First-principles data

crystal; space group; system; functional; remark; result; measured
ReNiAs; F-43m; -; rSCAN; -; "density of states within about 0.2 eV of the Fermi energy 1.091 states/eV per atom; mean carrier speed at the Fermi energy 1.951 10⁵ m/s"; -
ZrTi5N6; C2/m, No. 12; -3% biaxial (001) strain at constant perpendicular cell length; DFT-PBE; -; "density of states within about 0.4 eV of the Fermi energy 0.387 states/eV per atom; E_strain 41.37 meV atom⁻¹; half-trace of the in-plane stress tensor (compression negative) -23.93 GPa"; -
LuYNi4Si4; C2/m, No. 12; -; WC; -; density of states within about 0.2 eV of the Fermi energy 0.605 states/eV per atom; -
Fe2AsBr; P-6m2, No. 187; -; DFT-PBE; doubtful: it includes the strain energy of another functional's geometry; formation energy per atom 0.15 eV/atom; -
HfTi2VO8; Cm, No. 8; biaxially strained by +1.5% in the (001) plane; DFT-PBE; -; "a 12.62 Å; lattice parameter b 3.896 Å; c-axis length 6.604 Å; crystallographic density Dx 4.848 g/cm3; mean nearest-neighbour distance 1.889 Å; shortest center-to-vertex distance in the Hf coordination polyhedron 2.000 Å"; -
WC-type vanadium mononitride; -; ε_[1-100] = +2%, uniaxial; DFT-PBEsol; -; frequency of the lowest Γ-point optical mode (negative values denote imaginary frequencies) 567.6 1/cm; -
Ge2Nb3C3Sn2; R3m, No. 160; -; optB88-vdW; -; calculated E_gap 0.00 eV; -
Ca2LaCP; P4mm, No. 99; +1.5% biaxial (001) strain at constant perpendicular cell length; DFT (r2SCAN); -; "mean nearest-neighbour distance 2.503 Å; shortest center-to-vertex distance in the La coordination polyhedron 2.254 Å; maximum first-shell bond length around lanthanum 2.254 Å"; -
BaCd2CSe; P3m1, No. 156; biaxially strained by +1% in the (0001) plane; DFT-PBE; -; average volume per atom 24.7 Å3/atom; -
Mo2Se3Te; P3m1, No. 156; +1% biaxial (0001) strain at constant perpendicular cell length; PBE0@PBE; -; calculated lowest direct bandgap 2.243 eV; Mo2Se3Te (alloy, P63/mmc): optical gap 1.42 eV (1 layer, photoluminescence peak)
TaNb3As2Bi2; Cm; -; hybrid DFT (HSE06); -; calculated E_gap 0.00 eV; -
Ge2ZrTiO8; Pmm2, No. 25; lattice parameters set to Hf2ZrTiO8 values; DFT-PBEsol; -; "mean nearest-neighbour distance 1.962 Å; mean Ge-site bond distance (CN = 4) 1.951 Å"; -
GaAl6P7; Cm, No. 8; biaxially strained by -2% in the (010) plane; DFT-PBEsol; -; "hole effective mass (harmonic mean over directions) 0.350 m_0; E_strain 9.044 meV atom⁻¹; half-trace of the in-plane stress tensor (compression negative) -3.555 GPa"; -
Lu2PN; P4/mmm; on the lattice of La2PN; DFT-PBE; -; "mean nearest-neighbour distance 2.862 Å; mean Lu-site bond distance (CN = 6) 2.866 Å"; -
Hf2Se3Te; P3m1, No. 156; -; r2SCAN+D3(BJ); -; formation energy per atom -1.22 eV/atom; -
Hf4VN3; P63/mmc, No. 194; -; PET-OMat-S (machine-learned potential); -; incompressibility 176 GPa; -